Computed values

| formula | symmetry | system | measured | method | remark | result |
|---|---|---|---|---|---|---|
| AlGa$_{3}$PSb$_{3}$ | No. 25 | - | - | DFT (r2SCAN) | - | theoretical widest gap near the Fermi level 0.448 eV; theoretical gap between filled and empty levels 0.448 eV |
| Ba3Mn3Zn3Se8S | C2/m | close pair | - | PBE0 | not the ground state | theoretical widest gap near the Fermi level 2.801 eV; theoretical gap between filled and empty levels 2.801 eV; net spin moment of the cell 30 μB; largest spin moment on one atom 4.674 μB |
| Zn$_{6}$Mg$_{2}$S$_{7}$Se | No. 8 | - | - | hybrid DFT (HSE06) | - | theoretical widest gap near the Fermi level 3.187 eV; theoretical gap between filled and empty levels 3.187 eV |
| ReSTe | No. 119 | Ru replacing Re (Ru$_{Re}$), 1 in 8 | - | hybrid DFT (HSE06) | - | theoretical widest gap near the Fermi level 0.283 eV; theoretical gap between filled and empty levels 0.283 eV; net spin moment of the cell 1 μB; largest spin moment on one atom 0.441 μB |
| SnHfGe$_{2}$O$_{8}$ | No. 65 | N replacing O (N$_{O}$) (next to 2 Ge and 1 Hf), 1 in 32 | - | hybrid DFT (HSE06) | - | theoretical widest gap near the Fermi level 3.315 eV; theoretical gap between filled and empty levels 3.315 eV; net spin moment of the cell 1 μB; largest spin moment on one atom 0.739 μB |
| Rb2Ag2SeTe | P-6m2 | - | - | r2SCAN0 | - | theoretical widest gap near the Fermi level 1.635 eV; theoretical gap between filled and empty levels 1.635 eV |
| rutile MgF2 | P42/mnm | Ca substituting for Mg, 1 in 8 | undoped MgF2 (P42/mnm): band gap = 12.4 eV (reflectance) | hybrid DFT (HSE06) | - | theoretical widest gap near the Fermi level 9.211 eV; theoretical gap between filled and empty levels 9.211 eV |
| rhombohedral lanthanum gallate | - | Sn replacing Ga (Sn$_{Ga}$), 1 in 8 | undoped LaGaO3 (orthorhombic perovskite, Pnma): band gap = 4.4 eV | DFT (r2SCAN) | - | theoretical widest gap near the Fermi level 3.820 eV; theoretical gap between filled and empty levels 0.000 eV |
| wurtzite ZnTe | P63mc | - | ZnTe (P63mc): band gap = 2.3 eV (nanostructure, micro-photoluminescence of single nanowires at room temperature) | vdW-DF3-opt1 | - | theoretical widest gap near the Fermi level 1.080 eV; theoretical gap between filled and empty levels 1.080 eV |
| TiLi$_{2}$Cs$_{2}$O$_{4}$ | No. 2 | neutral O monovacancy (V$_{O}$) (site 2 of 4), 36-atom cell | - | DFT (PBEsol) | - | theoretical widest gap near the Fermi level 2.958 eV; theoretical gap between filled and empty levels 1.106 eV |
| Bi$_{2}$Si$_{3}$O$_{9}$ | No. 176 | Hg replacing Bi (Hg$_{Bi}$), 1 in 4 | - | DSH | - | theoretical widest gap near the Fermi level 3.163 eV; net spin moment of the cell 1 μB; largest spin moment on one atom 0.187 μB |
| Bi$_{6}$Ca$_{4}$O$_{13}$ | No. 6 | Na replacing Ca (Na$_{Ca}$), 1 in 8 | undoped Bi6Ca4O13 (Amm2): band gap = 2.82 eV (powder, diffuse reflectance) | hybrid DFT (HSE06) | - | theoretical widest gap near the Fermi level 1.755 eV; theoretical gap between filled and empty levels 1.236 eV; net spin moment of the cell 1 μB; largest spin moment on one atom 0.254 μB |